Simulation summary

Calculations on BaAl2ZrO6 in Imm2 with LDA (remark: doubtful: it includes the strain energy of another functional's geometry) yield an energy of formation of -3.42 eV per atom. Calculations on GeTe in Ibam with LDA (remark: doubtful: it includes the strain energy of another functional's geometry) yield an energy of formation of 0.12 eV per atom. Experimentally, GeTe (R3m) has a formation enthalpy of -7.8 kcal/mol, or -0.169 eV/atom (298 K). Calculations on K2TaNbO6 in R3m with SevenNet-0 (machine-learned potential) yield an energy of formation of -2.59 eV per atom. Calculations on HfTiB2 in Pmn21 with r²SCAN yield an energy of formation of -0.81 eV per atom. With MACE-MPA-0 (machine-learned potential), we obtain for Hf2SnSiO8 in Immm an energy of formation of -2.90 eV per atom. With rVV10, we obtain for TiSnS4 in P2/m (remark: doubtful: it includes the strain energy of another functional's geometry) an energy of formation of -0.88 eV per atom. With GGA-PBE, we obtain for Hf2Mo3N5 in I4/mmm an energy of formation of -0.80 eV per atom. With r²SCAN, we obtain for beta-Pt2Si (remark: doubtful: it includes the strain energy of another functional's geometry) an energy of formation of -0.63 eV per atom. Measurements on Pt2Si (I4/mmm) find a formation enthalpy of -190 kJ/mol (298.15 K, calorimetry). Calculations on Fe2VSi2 in Pbcm with GGA-PBE yield an energy of formation of -0.45 eV per atom. Calculations on WSnTe4 in P3m1 with rev-vdW-DF2 yield an energy of formation of 0.12 eV per atom. Calculations on MgZn2Se3 in P3m1 with LDA yield an energy of formation of -0.84 eV per atom. Calculations on Sn2S2SeTe in P3m1 with GGA-PBE (remark: doubtful: it includes the strain energy of another functional's geometry) yield an energy of formation of -0.21 eV per atom. Calculations on PbHg3Se2Te2 in Pm with LDA yield an energy of formation of -0.15 eV per atom. Calculations on Li2Si2O5 in Ccc2 with GGA-PBEsol yield an energy of formation of -2.71 eV per atom. As measured, it has a formation enthalpy of -602.5 kcal/mol (298 K, crystalline, from the elements). Calculations on WMo3S8 in Imm2 with GGA-PBE (remark: doubtful: it includes the strain energy of another functional's geometry) yield an energy of formation of -0.92 eV per atom. Calculations on Pb3TiO5 in I4/mcm with GGA-PBEsol yield an energy of formation of -1.73 eV per atom. With PBE+U, we obtain for Cs2RbMn2F7 in I4/mmm an energy of formation of -3.01 eV per atom. Calculations on Ru2PdNi2Si10 in R3m with SCAN (remark: doubtful: it includes the strain energy of another functional's geometry) yield an energy of formation of -0.33 eV per atom. Calculations on Cd2SbTaAs4 in Pmm2 with r²SCAN yield an energy of formation of -0.03 eV per atom. With GGA-PBE, we obtain for Ni2AgSn in F-43m an energy of formation of 0.09 eV per atom. Calculations on a nanosheet of TiSSe with r²SCAN (remark: doubtful: it includes the strain energy of another functional's geometry) yield an energy of formation of -1.39 eV per atom. Calculations on Mg3Zn5O8 in Pm (Pm order with 42% unlike pairs) with optB88-vdW yield an energy of formation of -2.21 eV per atom. Calculations on MgGeSSe in R3m with GGA-PBEsol yield an energy of formation of -0.78 eV per atom. With GGA-PBEsol, we obtain for Mo3O in P-31c an energy of formation of -0.32 eV per atom. Calculations on LuScAlN3 in I4mm with PET-OMat-S (machine-learned potential) yield an energy of formation of -1.56 eV per atom. With r²SCAN, we obtain for Hf3GeO8 in P4/mmm an energy of formation of -3.00 eV per atom. With LDA, we obtain for rocksalt CoO in Fm-3m (remark: not the ground state; doubtful: it includes the strain energy of another functional's geometry) an energy of formation of -0.65 eV per atom. In experiments on it, the formation enthalpy is -237.9 kJ/mol, or -1.233 eV/atom. With MACE-MPA-0 (machine-learned potential), we obtain for ZnHg3Te4 in Cm an energy of formation of -0.25 eV per atom. With r²SCAN, we obtain for Sn3Ge3P8 in R3 an energy of formation of 0.19 eV per atom. Calculations on SrCaHf2O6 in Imm2 with GGA-PBEsol (remark: doubtful: it includes the strain energy of another functional's geometry) yield an energy of formation of -3.40 eV per atom. With PBE+SOC, we obtain for RbGeBr2I in P4/mmm an energy of formation of -1.06 eV per atom. With SCAN, we obtain for LaPd2Si in R-3m (remark: doubtful: it includes the strain energy of another functional's geometry) an energy of formation of -0.92 eV per atom.